In-Ga-Sn compound In4GaSn5 (space group Cmmm) by r²SCAN -> B0 47 GPa
C3H18N3Na3O9S3 (space group R-3) by r²SCAN+rVV10 -> B0 25 GPa
strontium cobalt iridium oxide (Sr4CoIr3O12) (space group P-1) by r²SCAN+U -> B0 167 GPa
Cs3SbS4 (space group Pnma) by r²SCAN+rVV10 -> B0 17 GPa
YbPdSn (space group Pnma) by r²SCAN -> B0 84 GPa
Hf-Ti-Mn-Co compound HfTiMnCo (space group P4mm) by r²SCAN -> B0 168 GPa
CuCr2O4 (space group I41/amd) by r²SCAN+U -> B0 188 GPa [lab value: bulk modulus = 152 GPa (powder, 300 K, diamond-cell X-ray diffraction in helium)]
MgAg2Zn2 (space group C2/m) by r²SCAN -> B0 85 GPa
strontium disulfide (space group I4/mcm) by r²SCAN -> B0 53 GPa
Zr-Ni-Ru compound Zr6NiRu5 (space group Immm) by r²SCAN -> B0 180 GPa
Ca-Pt-In compound CaPt4In6 (space group P-6m2) by r²SCAN -> B0 112 GPa
calcium scandium nickel silicide (CaScNi2Si4) (space group Amm2) by r²SCAN -> B0 118 GPa